Crystal, Space group, System, Method, Remark, Result, experiment
Sr2Au3Ge, "R-3m, No. 166", -, optB88-vdW, -, calculated band gap 0.0 eV, -
CoAlSb, "F-43m, No. 216", -, optPBE-vdW, -, volume 17 Å³/atom, -
TiAs2O6F2, "P-3, No. 147", lattice parameters set to TiP2O6F2 values, r2SCAN+D3(BJ), without LO-TO splitting, highest zone-center phonon 972 cm-1, -
NbMo2, "Cmmm, No. 65", -, PBEsol, -, bulk modulus 248 GPa, -
brownmillerite Sr2In2O5, "Ima2, No. 46", uniaxial strain ∥ [001]: +2%, PET-OMAD-S (machine-learned potential), -, "energy relative to the unstrained cell 2.379 meV/atom; uniaxial stress, positive in tension 2.519 GPa", -
silicon telluride, "P-31m, No. 162", -, r2SCAN+rVV10, -, formation energy 0.0 eV/atom, Si2Te3 (P-31c): formation enthalpy -18.6 kcal/mol (298 K)
KScTe2, P63/mmc, -, HSEsol, without LO-TO splitting, highest zone-center phonon 261 cm-1, -
Ti2GaGe3, "Amm2, No. 38", (001) in-plane biaxial strain of +0.8%, r2SCAN+SOC, -, "density of states within about 0.2 eV of the Fermi level 0.313 states/eV per atom; energy relative to the unstrained cell 1.896 meV/atom; mean in-plane stress, positive in tension 2.313 GPa", -
La2CuSbS5, "Ima2, No. 46", -, r2SCAN, -, calculated band gap 1.8 eV, band gap 2.06 eV
Na2InGaSe4, "I-4, No. 82", -, PBEsol, -, hole mass (harmonic mean over directions) 0.468 m_e; shear modulus (Hill average) 7.78 GPa; Young's modulus (Hill average) 21.24 GPa; highest zone-centre vibration of the computed cell 248.4 cm⁻¹; energy of mixing from NaGaSe2 and NaInSe2 in the I-42d structure 1.566 meV/atom; Poisson's ratio (Hill average) 0.365, -
Sr3CaSO3, "Pm-3m, No. 221", -, SG4, -, bulk modulus 74 GPa, -
CGe2Si2, "R3m, No. 160", -, r2SCAN, -, formation energy 0.4 eV/atom, -
InGaP2O8, "C2, No. 5", -, PBEsol, -, electron effective mass 0.61 m_e, -
Co4Zn, "I4/m, No. 87", pressure: 4 GPa, PBEsol, -, lowest optical phonon at the zone centre (negative if imaginary) 186.7 cm⁻¹, -
In6NP4As, "R3, No. 146", (0001) in-plane biaxial strain of -2%, GFN1-xTB (tight binding), -, volume 24 Å³/atom, -
MgCdSSe, P3m1, at 3 GPa, r2SCAN, -, static dielectric constant 7, -
AlGaN2, "P-4m2, No. 115", (4+4) SL, optB88-vdW, -, calculated band gap 2.6 eV, -
Mg4TaNbN6, "Cm, No. 8", pressure: 2.5 GPa, HSE06, -, calculated band gap 2.8 eV, -
Ba2Li, "I4/mcm, No. 140", -, HSE06, -, calculated band gap 0.0 eV, -
InBN2, "P-4m2, No. 115", pressure: 4.5 GPa, PBEsol, -, volume 10 Å³/atom, -
VMo3, Fm-3m, -, r2SCAN+rVV10, -, formation energy -0.1 eV/atom, -
MgZnO2, P4/mmm, "+3% uniaxial strain along [110], other dimensions held", B3LYP, -, calculated band gap 3.6 eV, "Mg0.5Zn0.5O (alloy): band gap 4.5 eV (film, metastable solid solution)"
TiRh4, "I4/m, No. 87", -, LAK, -, density of states within about 0.2 eV of the Fermi level 0.684 states/eV per atom, -
C54 titanium digermanide, -, uniaxial strain ∥ [001]: -0.5%, r2SCAN, without LO-TO splitting, highest zone-center phonon 320 cm-1, -
γ-magnesium orthogermanate, -, uniaxial strain ∥ [001]: +2.4%, PET-OMAD-S (machine-learned potential), -, "energy relative to the unstrained cell 3.776 meV/atom; uniaxial stress, positive in tension 4.897 GPa", -
MgCdSe2, "P-4m2, No. 115", (100) in-plane biaxial strain of +0.75%, r2SCAN, -, lattice constant c 12.13 Å; density 4.406 g/cm³; mean distance to the nearest neighbour 2.611 Å; shortest distance from Mg to its first shell of neighbours 2.581 Å; longest distance from Mg to its first shell of neighbours 2.595 Å; strain normal to the (100) plane -0.699 %, -
R-niobium pentoxide, "C2/m, No. 12", uniaxial strain ∥ [001]: -2%, PBEsol, -, "energy relative to the unstrained cell 4.379 meV/atom; uniaxial stress, positive in tension -5.349 GPa", -
NaMgAs, "F-43m, No. 216", -, LDA, -, volume 22 Å³/atom, NaMgAs (P4/nmm): volume 23.18 Å³/atom (diffraction)
Lu4N2S2Se, C2/m, -, PBEsol, -, calculated smallest direct gap 1.312 eV, -
anatase-type ZrO2, I41/amd, +1.2% biaxial strain in the (110) plane, CAM-B3LYP, -, calculated band gap 8.8 eV, unstrained ZrO2 (P21/c): band gap 5.5 eV
LiBeP, "P4/nmm, No. 129", "+1.5% [001] uniaxial strain, lateral dimensions fixed", LDA (VWN), -, electron effective mass 0.32 m_e, -
VGa, "Cmmm, No. 65", -, r2SCAN-L, -, formation energy -0.2 eV/atom, -